DFT results

Crystal & Symmetry & Case & measured & Method & Atomic volume [Å³ per atom] \\
\hline
tetragonal ordered ZnSn0.5Si0.5As2 & I-42m & (001) in-plane biaxial strain of +0.8% & - & PET-OMAD-S (machine-learned potential) & 23.3 \\
VPd2Au & P4/mmm & -0.75% uniaxial strain along [100] & - & HSE06 hybrid DFT & 15.0 \\
W4Mo & Fmmm & +1.6% uniaxial strain along [010] & - & DFT (PBEsol) & 15.7 \\
A15 SnMo3 & Pm-3n & (110) in-plane biaxial strain of +0.8% & - & r2SCAN meta-GGA & 16.7 \\
cubic Au3BaSi & Pm-3m & - & - & r2SCAN meta-GGA & 24.4 \\
rhombohedral ordered Si0.1Ge0.9 & R3m & - & - & r2SCAN meta-GGA & 22.5 \\
tetragonal AuBaSi2Ge & I4mm & - & - & SevenNet-0 (machine-learned potential) & 22.0 \\
Ga2AlPAs2 & I-4m2 & - & - & r2SCAN meta-GGA & 21.9 \\
hexagonal SnNi3 & - & (0001) in-plane biaxial strain of -0.8% & unstrained SnNi3 (P63/mmc): volume 12.89 Å³/atom (diffraction) & r2SCAN meta-GGA & 12.4 \\
TaZrCGe & P-6m2 & - & - & optB88-vdW & 15.4 \\
monoclinic LaSr2NaSe4 & P2/m & (001) in-plane biaxial strain of -1% & - & DFT (PBEsol) & 28.2 \\
CoSnO3 & R-3 & - & - & DFT (PBEsol) & 11.2 \\
trigonal GaB2P3 & P3m1 & - & - & SCAN & 14.4 \\
trigonal SnGe4Pb & P3m1 & - & - & PET-OMAD-S (machine-learned potential) & 27.6 \\
Ca2InGaN2 & P4mm & at 3 GPa & - & PET-OMat-S (machine-learned potential) & 16.8 \\
alpha-oxygen & - & 1.5 GPa & - & PBEsol+D3(BJ) & 14.6 \\
LaPd2Al & R-3m & - & - & PET-OMAD-S (machine-learned potential) & 20.3 \\
1T-PdSe2 & P-3m1 & - & PdSe2 (Pbca): volume 21.20 Å³/atom (diffraction) & r²SCAN-L & 20.9 \\
orthorhombic TiW2Ta & Imm2 & - & - & r2SCAN meta-GGA & 16.5 \\
monoclinic ordered Cd0.4Zn0.6Se0.6Te0.2S0.2 & Cm & - & - & PET-OMat-S (machine-learned potential) & 26.3 \\
tetragonal VGeW & I4mm & - & - & optB86b-vdW & 14.6 \\
cubic Al2La6O & Fm-3m & +0.75% uniaxial deformation along [110] & - & HISS & 29.6 \\
ZnGeN2 & R-3m & +1% biaxial strain in the (10-10) plane & unstrained ZnGeN2 (Pna21): volume 11.40 Å³/atom (diffraction) & r2SCAN meta-GGA & 9.7 \\
delafossite CuLaO2 & R-3m & +3% uniaxial deformation along [11-20] & unstrained CuLaO2 (R-3m): volume 18.10 Å³/atom (diffraction) & MS1 & 18.4 \\
orthorhombic CoSi (cobalt monosilicide) & Pnma & - & - & MACE-MPA-0 (machine-learned potential) & 11.6 \\
rhombohedral Al3WHf2 & R-3m & - & - & SevenNet-l3i5 (machine-learned potential) & 17.5 \\
orthorhombic Al4Ga2Sr & Cmmm & - & - & DFT (PBEsol) & 19.5 \\
triclinic Mn3V2O8 (manganese orthovanadate) & P-1 & - & Mn3V2O8 (Cmce): volume 11.99 Å³/atom (diffraction) & r2SCAN meta-GGA & 12.9 \\
trigonal Zn2BePbS4 & P3m1 & - & - & r²SCAN+D3(BJ) & 20.7 \\
hexagonal InPt & P6_3/mmc & - & - & TPSS & 20.5 \\
orthorhombic PdBaGe3 & Fmm2 & - & - & vdW-DF2 & 25.1 \\
orthorhombic N2O (nitrous oxide) & Pnma & 2 GPa & - & rVV10 & 12.9 \\